First-principles data

W₃O₇(PO₄)F (P1) was studied in HSE06+D3, where its calculated smallest valence-to-conduction band separation at the same k-point equals 2.80 eV, its calculated electronic band gap Eg with SOC included equals 2.49 eV, its crystallographic density Dx equals 5.91 g/cm^3 and its energy relative to the most stable decomposition products equals 52 meV/atom. Ti₂Sb₃S₄ (P1̄) was studied in r²SCAN+D4, where its compression modulus equals 26 GPa. Within PBEsol, Ir13Al12Si16 (Pm-3m) is found to have a crystallographic density Dx of 8.87 g/cm^3, an energy relative to the most stable decomposition products of 5 meV/atom and a Fermi-level density of states of 0.27 per eV per atom. Within r²SCAN+U, Lu₃TiO₆ (R3̄) is found to have a crystallographic density Dx of 8.47 g/cm^3 and an energy relative to the most stable decomposition products of -13 meV/atom. Within HSE06, Sr₁₆Ti₁₅TeO₄₈ (R3m) (NSP calculation) is found to have a calculated band gap of 1.94 eV. Within r²SCAN+rVV10, Bi₂Ge₃Se₆ (R3m) is found to have a modulus of elasticity in shear of 19 GPa and a modulus of elasticity in tension of 47 GPa. CaRuAl2 (Cmcm) was studied in r2SCAN, where its crystallographic density Dx equals 4.05 g/cm^3, its energy relative to the most stable decomposition products equals 141 meV/atom, its atomization energy per atom equals 4.33 eV atom⁻¹ and its Fermi-level density of states equals 0.62 per eV per atom. Within r2SCAN, NiSn₆O₈ (Fm3̄m) is found to have a compression modulus of 79 GPa. Within r2SCAN, an interstitial H atom (Hᵢ) in Nb₂Cu (Fmmm) (remark: in a cell of 12 atoms) is found to have a binding energy Eb of one inserted H atom of 0.41 eV and a V(host + one H atom) − V(host) of 2.6 Å³. GaS (P4₂/m) was studied in r²SCAN+rVV10, where its modulus of elasticity in shear equals 9 GPa and its modulus of elasticity in tension equals 23 GPa. Within r2SCAN, ScCoPt₅Sn (P4/mmm) is found to have a compression modulus of 205 GPa. Ni16Si7PoO32 (P-43m) was studied in r²SCAN+U, where its modulus of elasticity in tension equals 222 GPa. Within r2SCAN, Ta7C6Bi2 (P-3m1) is found to have a magnetic moment of 0.00 μB per atom. A (131) slab of ThCoGe₂ (Cmcm) was studied in r2SCAN (remark: on (131), next to Co), where its H₂ dissociation barrier relative to the adsorbed molecule at the r2SCAN level equals 0.07 eV. Within r²SCAN+D4, SbSeCl (P3̄) (NSP calculation) is found to have a calculated smallest valence-to-conduction band separation at the same k-point of 1.10 eV. Within PBEsol, K2SO4 (Pnma) is found to have a compression modulus of 31 GPa. A (111) slab of Mg₂₇Cd₈SnTe₃₆ (Pm) was studied in r2SCAN (remark: may be polar), where its surface energy per unit area equals 0.45 J m⁻². Within r2SCAN, NaSrScMoO₆ (Pc) is found to have a compression modulus of 142 GPa. Zr₃Be₄Si₂ (P3̄m1) was studied in r2SCAN, where its calculated band gap equals 0.00 eV. A (001) slab of BaSr₃Ge₂ (P2₁/m) was studied in r2SCAN, where its surface energy per unit area equals 0.54 J m⁻². Within r2SCAN, a (211) slab of W₃NiGa₂C (Fd3̄m) (NSP calculation) is found to have a surface energy per unit area of 2.28 J m⁻². Cu₅AlS₄ (I4̄) was studied in r2SCAN, where its modulus of elasticity in shear equals 12 GPa and its modulus of elasticity in tension equals 32 GPa. Ba2BiInS5 (Pnma) was studied in HSE06, where its calculated smallest valence-to-conduction band separation at the same k-point equals 3.02 eV and its calculated electronic band gap Eg with SOC included equals 2.61 eV. In the lab, Ba2BiInS5 (Cmc21) shows a band gap of 1.55 eV (UV-vis-NIR optical absorption). Within r²SCANh, Ge₇Si₈SeS₃₂ (P2) is found to have a calculated band gap of 2.32 eV.